## CaSc2O4 (#62)
r2SCAN+rVV10 results
volume per atom: 11.6 Å^3/atom
experiment: volume = 11.80 Å³/atom (diffraction)

## LiPd2Si (#225), (3 3 1) slab
r²SCAN results
E_vac − EF: 3.86 eV

## La4Al2O9 (#14)
HSE06 results
net magnetization: 0.00 Bohr magnetons per atom

## K4CuCl5 (#63)
r²SCAN results
computed E_gap: 2.68 eV

## KMn3Sb4 (#164), (0001) slab
r²SCAN results
γ_surf: 0.47 J/m2

## ZnAlReO3N (#115)
r²SCAN results
volume per atom: 10.2 Å^3/atom

## LaIr2Si2 (#139), (1 0 5) slab
r²SCAN results
γ_surf: 1.63 J/m2

## LaThCN (P4/nmm)
r²SCAN results
density ρ: 8.70 g/cc
ΔE vs. competing phases: 64 meV per atom
cohesive energy: 6.53 eV atom⁻¹
DOS(EF): 0.20 per eV per atom

## Ba4PtO6 (R-3c)
r²SCAN results
density ρ: 7.25 g/cc
ΔE vs. competing phases: -27 meV per atom
cohesive energy: 5.17 eV atom⁻¹

## Mn2TaGa (#225), (2 1 0) slab
r²SCAN results
γ_surf: 1.97 J/m2

## Cu3Be4Al5O16 (#2)
r2SCAN+U results
remark: the magnetic order is undecided
net magnetization: 0.07 Bohr magnetons per atom

## CeTi2O6 (C2/m), (20-1) surface
the study of adsorption in HSE06+D4 (starting from r2SCAN's structures) results
H adsorption energy (HSE06+D4): -1.31 eV

## TiSiO4 (#63)
r²SCAN results
formation energy per atom: -3.04 eV atom⁻¹

## Na2In2Te3 (#12), (1 1 -1) slab
r²SCAN results
γ_surf: 0.33 J/m2

## TiTaNbC3 (#44)
r²SCAN results
formation energy per atom: -0.82 eV atom⁻¹

## LiBiO2(OH)2 (P21/c)
r2SCAN+D4 results
shear modulus: 40 GPa
elastic modulus (E): 100 GPa

## MgCrO4 (#82)
r2SCAN0 results
computed E_gap: 5.50 eV

## Li2Sr4(O2)5 (#14)
r²SCAN results
self-trapping energy EST of a hole: 1.47 eV
self-trapped hole level depth: 3.06 eV

## Zr7TiNi8BAs7 (#6)
PBEsol results
volume per atom: 14.4 Å^3/atom

## Nb3V9Au6C8 (P3)
r²SCAN results
volume per atom: 12.5 Å^3/atom

## Ni3Zn (#221), (1 1 1) slab
r²SCAN results
E_vac − EF: 4.81 eV

## SrNiIrGaGe (#129), (1 0 0) slab
r²SCAN results
molecular CH4 adsorption energy (DFT, r2SCAN): -0.18 eV

## Hf3GeSi5 (F222)
r²SCAN results
density ρ: 8.50 g/cc
ΔE vs. competing phases: 103 meV per atom
cohesive energy: 5.61 eV atom⁻¹
DOS(EF): 0.29 per eV per atom

## Mg4Rh6PtAs6 (Im-3m)
r²SCAN results
shear modulus: 60 GPa
elastic modulus (E): 157 GPa